Simulation summary

Within r2SCAN meta-GGA, the $\mathrm{Ir_{Pt}}$ defect (next to 4 Pt and 8 W) in PtW (Amm2) (site fraction 1/18) is found to have a substitution energy of 0.05 eV.

Within r2SCAN0, a neutral Se vacancy (site 1 of 2) in KBiSe2 (R3m) (28-atom cell) is found to have a calculated max. energy gap near E$_F$ of 2.144 eV and a calculated HOMO-LUMO gap of 2.144 eV. As measured, undoped KBiSe2 (R-3m) has a band gap of 1.09 eV (powder, diffuse reflectance).